DFT results

r2SCAN predicts that CsZnSb$_2$ in P2$_1$/c has a wave-like tunneling fraction of the lattice thermal conductivity at room temperature calculated with r2SCAN of 22 %, an average frequency-normalised phonon broadening at room temperature at the r2SCAN level of 3.5 %, a κ$_L$ along the highest-κ direction at room temperature (r2SCAN, BTE) of 0.48 W m-1 K-1, a cutoff MFP giving half of the total lattice thermal conductivity at room temperature by the BTE with the r2SCAN meta-GGA of 5.5 nm, a direction-averaged phonon thermal conductivity of the isotopically pure crystal at room temperature from the Boltzmann transport equation with r2SCAN of 0.39 W m-1 K-1 and a four-phonon scattering fraction for heat-carrying modes at room temperature from the Boltzmann transport equation with r2SCAN of 19 %.
r2SCAN gives uranyl chloride (UO$_2$Cl$_2$) in Pnma a wave-like tunneling fraction of the lattice thermal conductivity at room temperature calculated with r2SCAN of 12 %, a ratio of κ$_L$ in the most conductive direction to that in the least conductive at room temperature (Boltzmann transport, r²SCAN) of 2.50, a smallest principal value of the lattice thermal conductivity tensor at room temperature from the Boltzmann transport equation with r²SCAN of 0.94 W m-1 K-1, an average frequency-normalised phonon broadening at room temperature at the r2SCAN level of 3.3 %, a κ$_L$ along the highest-κ direction at room temperature (r2SCAN, BTE) of 2.35 W m-1 K-1 and a cutoff MFP giving half of the total lattice thermal conductivity at room temperature by the BTE with the r2SCAN meta-GGA of 12.8 nm.
r2SCAN gives TlCuHfS$_3$ in Cmcm a wave-like tunneling fraction of the lattice thermal conductivity at room temperature calculated with r2SCAN of 12 %, a ratio of κ$_L$ in the most conductive direction to that in the least conductive at room temperature (Boltzmann transport, r²SCAN) of 5.25, a smallest principal value of the lattice thermal conductivity tensor at room temperature from the Boltzmann transport equation with r²SCAN of 0.43 W m-1 K-1, an average frequency-normalised phonon broadening at room temperature at the r2SCAN level of 5.5 %, a κ$_L$ along the highest-κ direction at room temperature (r2SCAN, BTE) of 2.28 W m-1 K-1 and a cutoff MFP giving half of the total lattice thermal conductivity at room temperature by the BTE with the r2SCAN meta-GGA of 6.2 nm.
Boltzmann equation in r2SCAN predicts that CuP2 in P21/c has a wave-like tunneling fraction of the lattice thermal conductivity at room temperature calculated with r2SCAN of 6 %, a r2SCAN BTE lattice thermal conductivity at room temperature, averaged over x, y and z of 2.90 W m-1 K-1, a ratio of κ$_L$ in the most conductive direction to that in the least conductive at room temperature (Boltzmann transport, r²SCAN) of 1.29, a smallest principal value of the lattice thermal conductivity tensor at room temperature from the Boltzmann transport equation with r²SCAN of 2.59 W m-1 K-1 and an average frequency-normalised phonon broadening at room temperature at the r2SCAN level of 3.2 %. In experiments on it, the thermal conductivity is 3.57 W/(m K) (single crystal, along a, 300 K, less the electrons' part, steady-state comparative method).